DFT results

| formula | space group | lab value | theory | volume [Å³ per atom] |
|---|---|---|---|---|
| ordered Cd0.25Zn0.75O | Pm | - | MACE-MPA-0 (machine-learned potential) | 13.4 |
| molybdenum | Im-3m | volume = 15.59 Å³/atom (diffraction) | PBE | 15.8 |
| Mg3Sn | P63/mmc | - | MACE-MPA-0 (machine-learned potential) | 22.8 |
| wurtzite ZnO | P63mc | volume = 11.90 Å³/atom (293 K, diffraction) | PBE | 12.3 |